Simulation summary

orthorhombic CuGeO3 (space group Pmma), at 600 K by r²SCAN+rVV10 → lattice thermal conductivity κL 4.7 W/m·K, lattice thermal conductivity without isotope scattering 4.7 W/m·K, κph with boundary scattering for 100 nm grains 4.0 W/m·K, thermal diffusivity due to phonons 1.5 mm²/s, CV/V 3.22 MJ/(m³ K), heat-capacity-weighted anharmonic linewidth (% of frequency) 4.2
thallium indium disulfide (TlInS2) (space group R-3m, No. 166) by DFT-r2SCAN → volume per atom 24.2 Å3/atom; vs experiment: volume = 23.39 Å³/atom (diffraction)
ZnMn4F10 (space group R-3m, No. 166) by r²SCAN+U (remark: has imaginary modes; without LO-TO splitting) → ω_max(Γ) 428 cm⁻¹
SrPtF6 (space group P-31c, No. 163) by DFT-r2SCAN (remark: has imaginary modes; without LO-TO splitting) → ω_max(Γ) 634 cm⁻¹
hexagonal WSi2 (space group P6222), at 300 K by DFT-r2SCAN → cubic force at classical thermal amplitudes (% of harmonic) 11, % of heat-carrying phonon scattering from 4ph processes 2, percentage of lattice thermal conductivity from wave-like tunnelling 2
Ba2TiSe3S (space group Immm) by HSE06 + spin-orbit coupling → undoped Seebeck coefficient at 300 K -314 μV K⁻¹, undoped Seebeck coefficient at 600 K -169 μV K⁻¹, undoped Seebeck coefficient at 900 K -120 μV K⁻¹
Sr2Ca(AsO4)2 (space group R-3m, No. 166) by DFT-HSE06 → ε∞ 3.07, index of refraction 1.75, birefringence δ 0.020, reflectance in the transparent region below the gap 0.075, electronic polarizability 17.2 Å³ per formula unit
Rb2CoS2 (space group Ibam, No. 72), for T = 300 K by r²SCAN+rVV10 → cubic force at classical thermal amplitudes (% of harmonic) 26, % of heat-carrying phonon scattering from 4ph processes 10, percentage of lattice thermal conductivity from wave-like tunnelling 8
Sr2CaMoN4 (space group Pmn21, No. 31) by DFT-r2SCAN (remark: without LO-TO splitting) → ω_max(Γ) 854 cm⁻¹
Ba2CaSi4B2O14 (space group I-42m, No. 121) by DFT-r2SCAN → cV(298 K) 0.533 kJ/(kg K)
pyrochlore Pt2In2O7, for T = 300 K by DFT-r2SCAN → frequency at which the normalised accumulated lattice thermal conductivity for 100 nm crystallites reaches 50% 92 cm⁻¹, frequency at which the normalised accumulated lattice thermal conductivity for 100 nm crystallites reaches 90% 202 cm⁻¹
half-Heusler ZrRuSb by DFT-r2SCAN (remark: without LO-TO splitting) → ω_max(Γ) 185 cm⁻¹